{"compound": "BaSr2Cl6", "space_group": "P-6", "method": "PBEsol", "mean electron effective mass [electron masses]": 0.57}
{"compound": "ZrSe2 (zirconium diselenide)", "system": "nanosheet", "method": "r²SCAN", "ionization potential [eV]": 6.0}
{"compound": "SbGaP2", "space_group": "P-4m2", "method": "revPBE", "volume [Å³ per atom]": 27}
{"compound": "Au3Cu3Sn2", "space_group": "P-6m2, #187", "method": "MACE-MPA-0 (machine-learned potential)", "lowest optical phonon at the zone centre (negative if imaginary) [cm⁻¹]": 28.53}
{"compound": "BaMnF4 (barium manganese fluoride)", "space_group": "Cmc2_1, #36", "system": "FM spin arrangement", "method": "PBEsol", "largest spin moment on one atom [μB]": 4.460, "observed": "BaMnF4 (Cmc21): ordered moment 4.8 μB (for Mn, neutron diffraction)"}
{"compound": "Pb3ZrSn2O9", "space_group": "Pmm2", "system": "+1% biaxial strain in the (001) plane", "method": "r²SCAN", "mean electron effective mass [electron masses]": 0.39}
{"compound": "MgTi11Si8", "space_group": "P4/m", "method": "PBE", "lattice constant a [Å]": 6.709, "lattice constant c [Å]": 6.862, "density [g/cm³]": 4.170, "mean distance to the nearest neighbour [Å]": 2.510}
{"compound": "cesium silver bismuth bromide double perovskite", "method": "PBEsol", "lattice constant a [Å]": 11.19, "density [g/cm³]": 5.038, "mean distance to the nearest neighbour [Å]": 3.002, "observed": "a = 11.25 Å (cubic double perovskite, single crystal, 298 K)"}
{"compound": "Ru4Pt", "space_group": "P-3m1, #164", "system": "biaxial ε∥ = -3%, (0001) plane", "method": "PBE", "volume [Å³ per atom]": 14}
{"compound": "Ba3Ti2SnO9", "space_group": "Cmmm, #65", "system": "biaxial ε∥ = +2%, (001) plane", "method": "PBE", "longest distance from O to its first shell of neighbours [Å]": 2.152, "strain normal to the (001) plane [%]": -1.334}
{"compound": "In3Al2GaSe6", "system": "nanosheet, ε_biax = +1.5% in plane", "method": "WC", "energy relative to the unstrained cell [meV/atom]": 3.114, "mean in-plane stress, positive in tension [N/m]": 1.141}
{"compound": "TaVO4", "space_group": "Cmmm, #65", "system": "biaxial ε∥ = +1.6%, (001) plane", "method": "MACE-MPA-0 (machine-learned potential)", "energy relative to the unstrained cell [meV/atom]": 5.145, "mean in-plane stress, positive in tension [GPa]": 4.393}
{"compound": "Fe2CoPd", "space_group": "P4/mmm, #123", "method": "PBE", "lattice constant a [Å]": 2.740, "lattice constant c [Å]": 6.759, "density [g/cm³]": 9.068, "mean distance to the nearest neighbour [Å]": 2.516}
{"compound": "IrCoSi2", "space_group": "Pmn2_1, #31", "method": "PBEsol", "theoretical band gap [eV]": 0.0}
{"compound": "L12 NaPb3", "method": "PBEsol", "Poisson's ratio (Hill average)": 0.345, "longitudinal speed of sound in a polycrystal [km/s]": 2.454, "transverse speed of sound in a polycrystal [km/s]": 1.193, "elastic Debye temperature [K]": 130.6}
{"compound": "zinc-blende magnesium selenide", "method": "PBEsol", "volume [Å³ per atom]": 26}
{"compound": "ferroelectric lithium niobate", "system": "+2.4% biaxial strain in (11-20), no Poisson relaxation", "method": "HSE06@PBE", "theoretical band gap [eV]": 5.4, "observed": "unstrained LiNbO3 (R3c): band gap 4.0 eV (approximate value)"}
{"compound": "SnGe2Si3N8", "space_group": "C2, #5", "method": "rSCAN", "remark": "doubtful: it includes the strain energy of another functional's geometry", "formation energy [eV per atom]": -0.5}
{"compound": "MoSSe", "space_group": "P-3m1", "system": "at 2 GPa", "method": "rev-vdW-DF2", "density of states within about 0.2 eV of the Fermi level [states/eV per atom]": 0.399}
{"compound": "PtNiGeSi", "space_group": "Pm, #6", "method": "PW91", "density of states within about 0.2 eV of the Fermi level [states/eV per atom]": 0.270}
{"compound": "PbSiC2", "space_group": "P-4m2, #115", "method": "LDA", "formation energy [eV per atom]": 0.8}
{"compound": "CdSnO2", "space_group": "P4mm, #99", "method": "r2SCAN+rVV10", "theoretical band gap [eV]": 0.6}
{"compound": "wurtzite beryllium telluride", "system": "uniaxially strained by +0.75% along [11-20]", "method": "PET-OMat-S (machine-learned potential)", "energy relative to the unstrained cell [meV/atom]": 0.392, "uniaxial stress, positive in tension [GPa]": 0.732}
{"compound": "B2 TaW", "method": "PBEsol", "elastic constant C44 [GPa]": 80.86, "Poisson's ratio (Hill average)": 0.350, "longitudinal speed of sound in a polycrystal [km/s]": 4.549, "transverse speed of sound in a polycrystal [km/s]": 2.186, "elastic Debye temperature [K]": 287.1}
{"compound": "Cd3SSeTe", "space_group": "P3m1, #156", "system": "biaxial ε∥ = -1%, (11-20) plane", "method": "PET-OMAD-S (machine-learned potential)", "volume [Å³ per atom]": 29}
{"compound": "RuCo2Ni2Si10", "space_group": "R3m", "method": "LDA", "theoretical band gap [eV]": 0.0}
{"compound": "SnMgGe2N4", "space_group": "Cm, #8", "system": "biaxial ε∥ = +2.4%, (001) plane", "method": "HSE06@PBE", "theoretical smallest direct gap [eV]": 2.504}
{"compound": "Bi2TiFeO6", "space_group": "Amm2, #38", "method": "HSE06", "theoretical band gap [eV]": 1.9}
{"compound": "Sn4GePb7", "space_group": "Cm", "method": "SevenNet-0 (machine-learned potential)", "remark": "without LO-TO splitting", "highest zone-center phonon frequency [cm⁻¹]": 156}
{"compound": "Al4C2Ge", "space_group": "R3m, #160", "system": "at 2 GPa", "method": "PBE", "density of states within about 0.2 eV of the Fermi level [states/eV per atom]": 0.272}
{"compound": "SnSiO4", "space_group": "I4_1md, #109", "system": "in the SiGeO4 lattice", "method": "HSE06+D3(BJ)-ATM", "theoretical smallest direct gap [eV]": 6.357}
{"compound": "MgCdGa4O8", "space_group": "F-43m, #216", "method": "AM05", "remark": "doubtful", "hole mass (harmonic mean over directions) [m_e]": 3.175}